Computed values

formula	symmetry	method	result	expt.
Ba$_2$GaSbO$_6$	No. 225	r²SCAN	theoretical smallest direct band-gap energy E$_g$,dir 1.15 eV	-
Li$_2$CuPO$_4$	No. 31	HSE	theoretical smallest direct band-gap energy E$_g$,dir 3.87 eV; D$_{calc}$ 3.52 g/cm3; energy above the lowest-energy combination of other phases 34 meV per atom	-
ZnSnN$_2$ (zinc tin nitride)	No. 115	HSE	theoretical smallest direct band-gap energy E$_g$,dir 1.17 eV; theoretical band gap with SOC 1.17 eV; D$_{calc}$ 6.56 g/cm3; energy above the lowest-energy combination of other phases 40 meV per atom	-
Zn$_2$Ge$_3$O$_8$	No. 212	r²SCAN	theoretical smallest direct band-gap energy E$_g$,dir 3.37 eV	-
MnFeH$_4$	No. 1	HSE	theoretical smallest direct band-gap energy E$_g$,dir 3.03 eV	-
ScSBr	No. 160	HSE06+D3	theoretical smallest direct band-gap energy E$_g$,dir 4.00 eV; theoretical band gap with SOC 3.35 eV; D$_{calc}$ 3.62 g/cm3; energy above the lowest-energy combination of other phases 64 meV per atom	-
Ca$_4$Lu$_2$O$_7$	No. 63	HSE	theoretical smallest direct band-gap energy E$_g$,dir 5.35 eV	-
Pb$_4$ScNb$_3$O$_{13}$	No. 160	HSE	theoretical smallest direct band-gap energy E$_g$,dir 3.22 eV; theoretical band gap with SOC 2.62 eV	-
Sr$_2$MgSe$_2$F$_2$	No. 139	HSE	theoretical smallest direct band-gap energy E$_g$,dir 3.55 eV; theoretical band gap with SOC 3.33 eV	-
NiTiF$_8$	No. 113	HSE	theoretical smallest direct band-gap energy E$_g$,dir 3.42 eV	-
MoPo$_2$O$_7$	No. 31	HSE	theoretical smallest direct band-gap energy E$_g$,dir 4.48 eV; theoretical band gap with SOC 3.77 eV	-
CaMgPCl	No. 164	HSE	theoretical smallest direct band-gap energy E$_g$,dir 3.54 eV; D$_{calc}$ 2.10 g/cm3; energy above the lowest-energy combination of other phases 10 meV per atom	-
SrMgBe$_4$N$_4$	No. 124	HSE	theoretical smallest direct band-gap energy E$_g$,dir 3.71 eV; D$_{calc}$ 2.74 g/cm3	-
Ba2CuNbO6	Fm-3m	HSE	theoretical smallest direct band-gap energy E$_g$,dir 2.09 eV	-
RbGa$_3$F$_8$	No. 129	HSE	theoretical smallest direct band-gap energy E$_g$,dir 4.76 eV; theoretical band gap with SOC 4.70 eV	-
GeI$_2$ (germanium diiodide)	No. 176	HSE	theoretical smallest direct band-gap energy E$_g$,dir 1.20 eV	GeI2 (P-3m1): band gap = 2.59 eV (optical measurement)